Calculated properties

Compound	Symmetry	System	experiment	Method	Remark	Result
FeS (iron monosulfide)	P6₃/mmc	-	FeS (P-62c): band gap = 0.1 eV (p-type)	HSE06	doubtful	calculated band gap 1.06 eV
Ti3Co2NiSi3	P3m1	-	-	r2SCAN	-	formation energy -0.46 eV/atom
Mg3Pb3Se5Te	P3m1	-	-	HSE06	-	calculated band gap 1.39 eV
K₂TeAt₆	I4/m	-	-	PET-MAD-S 1.6 (machine-learned potential)	-	volume 47.9 Å³/atom
Ge₂SeTe	-	2D sheet, uniaxial Δa/a0 = +1.5%, with a the shortest lattice vector	-	LDA	doubtful	ionization energy 4.45 eV
BiSb₃Te₆	C2/c	-	-	PBEsol	-	volume 31.1 Å³/atom
Na₂AgTl₃S₆	C2/m	-	-	HSE06	-	calculated band gap 1.02 eV
C6H12Se2	P-1	-	-	rVV10	-	calculated band gap 1.60 eV
GaBiSe2	C2/c	-	-	r2SCAN	-	calculated band gap 0.00 eV
IrIn₂	Fm3̄m	-	-	HSE06	-	volume 21.3 Å³/atom
RbAlSe₂O₈	P3̄m1	pressure: 12 GPa	-	PBEsol+D3	-	calculated smallest direct gap 3.153 eV
beta-tridymite silicon(IV) oxide	P6₃/mmc	under +2.4% shear between [11̄00] and [0001]	unstrained SiO2 (P42/mnm): optical gap = 8.75 eV (single crystal, 290 K, optical absorption threshold)	HSE06	-	calculated smallest direct gap 7.180 eV; energy relative to the unstrained cell 1.499 meV/atom; shear stress 1.183 GPa